According to r²SCAN+rVV10, AlMoO7P [R3] has a volume of 14.5 Å³/atom.
Experimentally, WB2 (P6/mmm) has a volume of 8.03 Å³/atom (diffraction). At the r2SCAN meta-GGA level, ReB2-type WB2 [P63/mmc] shows a volume of 9.5 Å³/atom.
At the r2SCAN meta-GGA level, AlZr6Ge [P-6m2] shows a volume of 20.9 Å³/atom.
According to r²SCAN+rVV10, AuCuSe2 [C2/m] has a volume of 19.6 Å³/atom.
At the r²SCAN+rVV10 level, In2WO6 [P321] shows a volume of 12.2 Å³/atom.
At the r2SCAN meta-GGA level, SnCu3Li7Na4Te9 [C2221] shows a volume of 25.0 Å³/atom.
Measurements on Fe2MnO4 (Fd-3m) find a volume of 10.96 Å³/atom (diffraction). At the r²SCAN+U+rVV10 level, Fe2MnO4 [P3m1] shows a volume of 11.5 Å³/atom.
According to r²SCAN+rVV10, TaCN3 [Pnma] has a volume of 12.2 Å³/atom.